## In2BAlN4 (I-4, no. 82)
MACE-MPA-0 (machine-learned potential) results
atomic volume: 11.4 Å^3/atom

## WVO4 (Cmmm, no. 65), spin polarisation off
LDA+U results
atomic volume: 10.1 Å^3/atom

## Ir3Pd (Pm-3m, no. 221)
LDA results
atomic volume: 13.9 Å^3/atom

## Ti3Ni3Al2 (Pm, no. 6), +1% biaxial strain parallel to (001)
PBEsol results
atomic volume: 13.4 Å^3/atom

## CaZn3O4 (I-42m, no. 121)
LDA results
atomic volume: 12.5 Å^3/atom

## Zr3C2N (P-31m, no. 162)
PBEsol results
atomic volume: 12.4 Å^3/atom

## chalcopyrite CuGaSe2, -1.6% biaxial strain parallel to (001)
LDA results
atomic volume: 20.8 Å^3/atom
lab value: unstrained CuGaSe2 (I-42d): volume = 21.76 Å³/atom (293 K, diffraction)

## galaxite (MnAl2O4), -1.6% biaxial strain parallel to (001)
r2SCAN results
atomic volume: 9.7 Å^3/atom